DFT results

formula; symmetry; case; functional; remark; result; experiment
cubic NbN; -; -; SevenNet-l3i5 (machine-learned potential); -; "GH 49.76 GPa; Young's modulus E in the Hill approximation 141.5 GPa; elastic stiffness constant C11 523.4 GPa; elastic stiffness constant C12 190.6 GPa; elastic stiffness constant C44 15.19 GPa; isotropic Poisson ratio (VRH) 0.422"; shear modulus 165 GPa (Voigt average of elastic constants measured by neutron scattering), Young's modulus 400 GPa (sound velocity), C11 608 GPa (295 K, neutron scattering), C12 134 GPa (295 K, neutron scattering), C44 117 GPa (295 K, neutron scattering), Poisson's ratio 0.26 (sound velocity)
B2NP; P-6m2; -; GFN1-xTB (tight binding); doubtful: it relaxed to a cell whose proportions differ from the given one's by over 8%; "GH 17.54 GPa; Young's modulus E in the Hill approximation 49.89 GPa; elastic stiffness constant C11 401.4 GPa; elastic stiffness constant C12 393.5 GPa; elastic stiffness constant C13 12.06 GPa; elastic stiffness constant C33 30.54 GPa"; -
cubic double perovskite Sr2ZnMoO6; -; +2.25% biaxial strain in the (110) plane; PBE; -; calculated band gap 2.01 eV; unstrained Sr2ZnMoO6 (I4/m): band gap 2.7 eV (powder, diffuse reflectance)
W4MoN5; P-6m2; +1% uniaxial strain along [0001], other dimensions held; r2SCAN; -; "electronic DOS in a window of about ±0.2 eV centered on the Fermi energy 0.520 states/eV per atom; strain-induced change in total energy 2.096 meV atom⁻¹; axial stress under uniaxial loading (tensile positive) 7.147 GPa"; -
HfZrTi2O8; Cmm2; -0.5% uniaxial strain along [100]; PET-MAD-S 1.6 (machine-learned potential); -; mean atomic volume 11.5 Å3/atom; -
CsNaH2; R-3m; -; PBEsol; -; average electron effective mass 0.49 mₑ; -
2H-AgGaO2; P63/mmc; -; PET-MAD-S 1.6+D3(BJ) (machine-learned potential); -; mean atomic volume 11.8 Å3/atom; AgGaO2 (Pna21): volume 13.59 Å³/atom (293 K, diffraction)
Mg2GeTiO6; Cc; -; r2SCAN; -; mean atomic volume 12.0 Å3/atom; -